Computed values

crystal; space group; case; method; remark; result; experiment
orthorhombic CaAg3F6; Cmmm; (021) facet; r2SCAN meta-GGA; -; ionization potential 6.31 eV; -
La2PdGa; P21/m; -; r2SCAN meta-GGA; -; "density 7.02 g/cm³; energy above competing phases 35 meV/atom; cohesive energy 4.43 eV/atom; states at Fermi level 0.86 per eV per atom"; -
tetragonal Fe4Ni5Al10; I4/m; neutral point defect v_Fe; r2SCAN meta-GGA; -; change of the net moment by a vacancy 1.32 μB; -
Th3SiS8; I-42m; -; HSE06 hybrid DFT; -; calculated band gap 2.87 eV; -
tetragonal RbCuBeTe2; I-4m2; -; r2SCAN+rVV10; -; calculated band gap 1.62 eV; -
tetragonal YTiGe; P4/nmm; (001) facet; r2SCAN meta-GGA; on (001), C next to Y, H to Ge and Y; "barrier to splitting gaseous CH4 in r2SCAN 1.2 eV; barrier to splitting adsorbed CH4 in r2SCAN 1.33 eV; transition-state energy for splitting CH4 in r2SCAN 1.20 eV"; -
trigonal Zr2N2Te; P-3m1; -; r2SCAN+rVV10; -; "density 6.75 g/cm³; energy above competing phases 5 meV/atom; cohesive energy 6.51 eV/atom; states at Fermi level 0.11 per eV per atom"; -
tetragonal Cu15Sb4BTe20; I-4; -; r2SCAN meta-GGA; -; "adsorption energy of H2O by r2SCAN -0.51 eV; adsorption energy of NH3 by r2SCAN -0.73 eV; adsorption energy of H2O less that of NH3 by r2SCAN 0.22 eV"; -
NaAc3CdO6; R-3c; -; HSE06 hybrid DFT; -; calculated band gap 3.67 eV; -
tetragonal SmThGe2; I41/amd; -; r2SCAN meta-GGA; 4f moments left out; net magnetic moment 0.00 μB per atom; -
monoclinic Sr2BiScO6; P21/c; -; HSE06 hybrid DFT; -; net magnetic moment 0.00 μB per atom; -
trigonal KHf6N8; P-3m1; -; HSE06 hybrid DFT; -; calculated band gap 0.00 eV; -
orthorhombic Ni3Sn; Pmmn; (201) facet, without spin polarization; r2SCAN meta-GGA; -; work function 4.69 eV; -
monoclinic CsSc4Se6; P2/m; -; DFT (PBEsol); -; "shear modulus 21 GPa; Young's modulus 54 GPa"; -
orthorhombic Mg19Cd5Te23; Amm2; neutral point defect v_Cd, μ_Cd at the Cd-rich limit; r2SCAN+rVV10; -; formation energy 0.86 eV; -
orthorhombic TlRh2O4; Pnma; -; r2SCAN meta-GGA; -; "density 9.54 g/cm³; energy above competing phases 80 meV/atom; cohesive energy 4.29 eV/atom; states at Fermi level 0.29 per eV per atom"; -
Fe2Al2N; P-4m2; -; r2SCAN meta-GGA; -; formation energy -0.35 eV per atom; -
orthorhombic Be2GeSiN4; Pmn21; -; r2SCAN, averaged at 300 K, over all directions; -; mean hole mass 1.76 mₑ; -
delafossite copper tantalum nitride; -; -; r2SCAN meta-GGA; -; formation energy -0.70 eV per atom; -
trigonal tin(II) iodide; P-3m1; -; HSE06 hybrid DFT; -; calculated least direct gap 2.33 eV; SnI2 (layered 2H-PbI2 type (1T) monolayer, P-3m1): band gap 2.9 eV (monolayer, film, scanning tunnelling spectroscopy)
hexagonal LaTh3Al8; P6/mmm; -; r2SCAN meta-GGA; -; bulk modulus 83 GPa; -
hexagonal Pd6In2B; P63mc; (10-11) facet; DFT (PBEsol); -; surface energy 1.49 J/m²; -
cubic LiMnPd2; Fm-3m; (110) facet; r2SCAN meta-GGA; -; work function 4.03 eV; -
cubic cesium tin trichloride; Pm-3m; -; r2SCAN+rVV10; -; formation energy -1.70 eV per atom; -
InGa3(BO3)4; P21/c; -; G0W0@r2SCAN; -; calculated band gap by G0W0 6.86 eV; -
tetragonal RbTa2O5F; I-4m2; -; r2SCAN meta-GGA; -; "density 6.27 g/cm³; energy above competing phases -1 meV/atom; cohesive energy 6.63 eV/atom"; -
tetragonal MoSe4; P4/mcc; -; r2SCAN+rVV10; the magnetic order is undecided; net magnetic moment 0.00 μB per atom; -
orthorhombic RhCdSn; Fddd; (011) facet; RPBE; -; adsorption energy of whole H2 in RPBE -0.11 eV; -
triclinic Tl4HfSe4; P-1; -; r2SCAN+rVV10; -; calculated band gap 1.52 eV; -
orthorhombic Ag2HgSiSe4; Pmn21; -; HSE06 hybrid DFT; -; calculated band gap 1.03 eV; -
tetragonal Mn4AlBi4; I4/m; element: Mn; r2SCAN meta-GGA; -; calculated band gap once filled with Mn 0.00 eV; -
cubic Ru2FeSn; Fm-3m; -; r2SCAN meta-GGA; -; bulk modulus 219 GPa; -